Crystal & Space group & Case & Theory & Remark & Result & expt. \\
\hline
Zn$_{2}$Hg$_{2}$SSe$_{3}$ & P3m1, No. 156 & biaxially strained by +2.4% in the (0001) plane & LDA & - & V/N 24.4 Å³/atom & - \\
PtNi$_{8}$ & I4/mmm, No. 139 & - & PBEsol & - & electronic density of states near the Fermi level (within about 0.2 eV) 1.661 states/eV per atom; degree of spin polarisation around E$_{F}$ -74.65 %; largest on-site spin moment 0.661 μB & - \\
MgLi$_{2}$SiSe$_{4}$ & I$\bar{4}$2m, No. 121 & - & LDA & - & heat of formation -1.00 eV/atom & - \\
BC8 silicon & - & -3% uniaxial deformation along [110] & PBEsol & - & strain energy 8.127 meV/atom; tension-positive uniaxial stress -4.545 GPa & - \\
PtNi$_{6}$AgAl$_{8}$ & Cmmm, No. 65 & - & optB88-vdW & doubtful: it includes the strain energy of another functional's geometry & heat of formation -0.61 eV/atom & - \\
C$_{2}$ClNO & P$\bar{1}$, No. 2 & - & r2SCAN+D3(BJ) & - & average electron effective mass 3.19 m₀ & - \\
ZrSe$_{2}$ (zirconium diselenide) & R3m, No. 160 & fixed MoSe$_{2}$ cell & HSE06+D3(BJ) & - & electronic density of states near the Fermi level (within about 0.2 eV) 0.261 states/eV per atom; average v$_{F}$ 3.397 10⁵ m/s & - \\
Ca$_{2}$Au$_{6}$In & Fm$\bar{3}$m, No. 225 & - & r2SCAN & - & computed electronic band gap 0.00 eV & - \\
CoCl$_{2}$ (cobalt chloride) & P$\bar{3}$m1, No. 164 & - & GW (G0W0@r2SCAN) & - & computed electronic band gap 3.31 eV & CoCl2 (R-3m): optical gap 3.35 eV (single crystal, charge-transfer absorption edge) \\
K$_{3}$WO$_{4}$F & P$\bar{4}$3m, No. 215 & - & PET-OMat-S (machine-learned potential) & - & V/N 21.1 Å³/atom & - \\
HfS$_{2}$ (hafnium disulfide) & P$\bar{6}$m2, No. 187 & - & rev-vdW-DF2 & - & E$_{onset}$ (α = 10 μm⁻¹) 1.397 eV; optical reflectivity at a wavelength of 589 nm 23.46 %; refractive index at 193 nm 2.463; extinction coefficient at 193 nm 1.834 & HfS2 (P-3m1): refractive index 2.49 \\
Mo$_{2}$WPt$_{6}$Cu$_{3}$ & Cmmm, No. 65 & biaxially strained by -1% in the (001) plane & r2SCAN+SOC & - & computed electronic band gap 0.00 eV & - \\